First-principles data

Te2O5 in P21 by HSE06+D3 -> computed band gap 3.4 eV
Ga2Al3P3Se3 in Pmc21 by r2SCANh -> computed band gap 2.7 eV
AgScV₂Te₄ in R3m by DFT (r2SCAN) -> computed band gap 0.2 eV
(NO₂)SbF₆ in Cmmm by hybrid DFT (HSE06) -> computed band gap 6.1 eV
BiIn7Sb2Te6 in P3m1 by hybrid DFT (HSE06) -> computed band gap 0.2 eV
chalcopyrite AgInTe₂ by hybrid DFT (HSE06) -> computed band gap 1.0 eV; vs expt.: band gap = 1.04 eV
Li₂Cd(CN₂)₂ in P3̄m1 by hybrid DFT (HSE06) -> computed band gap 4.2 eV
gamma′-V₂O₅ by hybrid DFT (HSE06) -> computed band gap 3.0 eV; vs expt.: V2O5 (orthorhombic layered (Pmmn)): optical gap = 2.38 eV (optical reflectance)
PbGeO₃ in R3̄ by r2SCAN+rVV10 -> computed band gap 3.2 eV; vs expt.: PbGeO3 (phase not stated): optical gap = 3.94 eV (powder, nanostructure, flower-like microstructures of nanorods 100-300 nm wide, optical absorption edge)
GdAu₃O₆ in Pmmn by hybrid DFT (HSE06) -> computed band gap 2.7 eV
2H-MoTe₂ by evGW0 -> computed band gap 1.1 eV; vs expt.: band gap = 1.0 eV (2H, indirect, bulk)
CaIn₂S₄ in Fd3̄m by HSEsol -> computed band gap 2.8 eV; vs expt.: optical gap = 2.03 eV (powder, direct, hydrothermal microspheres, UV-Vis DRS Tauc plot)
Sr₂GaNbO₆ in I4/m by DFT (r2SCAN) -> computed band gap 3.9 eV; vs expt.: band gap = 3.8 eV (powder, diffuse reflectance)
Mg3Al2Si3O12 in Ia-3d by hybrid DFT (HSE06) -> computed band gap 7.1 eV; vs expt.: band gap = 8.7 eV (pyrope, 300 K, normal-incidence specular reflectance)
LiLuZnP2 in P3m1 by hybrid DFT (HSE06) -> computed band gap 1.1 eV
ZnPt₂O₅ in Pnma by hybrid DFT (HSE06) -> computed band gap 3.2 eV